Calculated properties

* Ta4NbC5 (R-3m), -1% uniaxial strain along [0001]: LDA (VWN) density of electronic states g(E) within roughly 0.2 eV on either side of the Fermi level 0.357 states/eV per atom
* cubic perovskite lanthanum titanium trioxide: r2SCAN+rVV10 density of electronic states g(E) within roughly 0.2 eV on either side of the Fermi level 0.411 states/eV per atom
* V3Re (P4/mmm): rSCAN density of electronic states g(E) within roughly 0.2 eV on either side of the Fermi level 1.062 states/eV per atom, ⟨v_F⟩ 3.959 10⁵ m/s
* SnGe (P63/mmc): r²SCAN density of electronic states g(E) within roughly 0.2 eV on either side of the Fermi level 0.450 states/eV per atom, ⟨v_F⟩ 10.56 10⁵ m/s, isotropic shear modulus μ (Hill approximation) 18.27 GPa, modulus of elasticity (Hill average) 49.54 GPa, energy per atom referenced to the P-3m1 structure 143.0 meV/atom, isotropic Poisson ratio (VRH) 0.356
* TiWRu2 (P4/mmm), on the lattice of TiNbRu2: LDA density of electronic states g(E) within roughly 0.2 eV on either side of the Fermi level 0.919 states/eV per atom, ⟨v_F⟩ 3.275 10⁵ m/s
* Al5CuPt2 (Pm): rSCAN density of electronic states g(E) within roughly 0.2 eV on either side of the Fermi level 0.258 states/eV per atom
* rutile tungsten dioxide (P42/mnm): PBEsol density of electronic states g(E) within roughly 0.2 eV on either side of the Fermi level 0.292 states/eV per atom
* TaZrSe4 (P-3m1), cell parameters taken from ZrPtSe4: PBE+D3(BJ) density of electronic states g(E) within roughly 0.2 eV on either side of the Fermi level 0.505 states/eV per atom, direction-averaged Drude plasma frequency 3.147 eV, basal-plane Drude plasma energy ħω_p 3.805 eV, bare c-axis plasma frequency ω_p,c 0.872 eV, direction-averaged resistivity scaling figure of merit (ρ_0λ) 19.28 10⁻¹⁶ Ω m², ab-plane ρ × λ 13.23 10⁻¹⁶ Ω m²
* Pd2IrCo2Si5 (P4mm): TPSS density of electronic states g(E) within roughly 0.2 eV on either side of the Fermi level 0.561 states/eV per atom
* Ru3Co3MoW (P-6m2), under 5 GPa: PBEsol density of electronic states g(E) within roughly 0.2 eV on either side of the Fermi level 0.803 states/eV per atom
* δ-niobium nitride: PBEsol density of electronic states g(E) within roughly 0.2 eV on either side of the Fermi level 0.445 states/eV per atom, ⟨v_F⟩ 8.824 10⁵ m/s, isotropic shear modulus μ (Hill approximation) 140.5 GPa, modulus of elasticity (Hill average) 370.1 GPa, elastic stiffness constant C11 731.4 GPa, elastic stiffness constant C12 140.8 GPa [expt.: shear modulus = 165 GPa (Voigt average of elastic constants measured by neutron scattering), Young's modulus = 360 GPa (cubic, 298 K), C11 = 608 GPa (295 K, neutron scattering), C12 = 134 GPa (295 K, neutron scattering)]
* Cu2CaBaSe4 (P4/mmm), cell parameters taken from SrCaCu2Se4: PBE density of electronic states g(E) within roughly 0.2 eV on either side of the Fermi level 0.328 states/eV per atom
* NiPdPtFe (Pmmm), under uniaxial strain of -1% in the [010] direction: PBE density of electronic states g(E) within roughly 0.2 eV on either side of the Fermi level 0.798 states/eV per atom, ⟨v_F⟩ 3.252 10⁵ m/s, spin polarization ratio near the Fermi energy -54.12 %, highest spin magnetic moment among all atomic sites 3.278 μB, energy difference ΔE with respect to the unstrained lattice 0.483 meV/atom, uniaxial stress (+ tensile, − compressive) -1.311 GPa
* GeSi3C3Sn (Pm), -2.4% isotropic strain within the (010) plane: PBE+D3(BJ) density of electronic states g(E) within roughly 0.2 eV on either side of the Fermi level 0.045 states/eV per atom
* HfSnSe4, sheet: vdW-DF2 density of electronic states g(E) within roughly 0.2 eV on either side of the Fermi level 0.193 states/eV per atom
* PbSi3C2Ge2 (Amm2): PBEsol density of electronic states g(E) within roughly 0.2 eV on either side of the Fermi level 0.248 states/eV per atom
* InAg2 (P63/mmc): r²SCAN density of electronic states g(E) within roughly 0.2 eV on either side of the Fermi level 0.229 states/eV per atom
* Fe2Pt3 (R-3m), -1.5% biaxial strain in the (0001) plane: optB88-vdW density of electronic states g(E) within roughly 0.2 eV on either side of the Fermi level 1.085 states/eV per atom, spin polarization ratio near the Fermi energy -28.74 %, highest spin magnetic moment among all atomic sites 2.774 μB
* InCu2Au2Sb (I4mm): PBE density of electronic states g(E) within roughly 0.2 eV on either side of the Fermi level 0.311 states/eV per atom
* AlGaNi6 (P4/mmm), under 1.5 GPa: r²SCAN density of electronic states g(E) within roughly 0.2 eV on either side of the Fermi level 0.575 states/eV per atom, spin polarization ratio near the Fermi energy -62.20 %, highest spin magnetic moment among all atomic sites 0.337 μB
* tin triphosphide (R-3m), under 2 GPa: AM05 density of electronic states g(E) within roughly 0.2 eV on either side of the Fermi level 0.226 states/eV per atom
* vanadyl molybdate (I4mm): revPBE density of electronic states g(E) within roughly 0.2 eV on either side of the Fermi level 0.306 states/eV per atom
* Rh6MoW (P-6m2): r²SCAN density of electronic states g(E) within roughly 0.2 eV on either side of the Fermi level 0.785 states/eV per atom
* delafossite CoPdO2 (R-3m): PBEsol (remark: doubtful) density of electronic states g(E) within roughly 0.2 eV on either side of the Fermi level 0.154 states/eV per atom, ⟨v_F⟩ 5.387 10⁵ m/s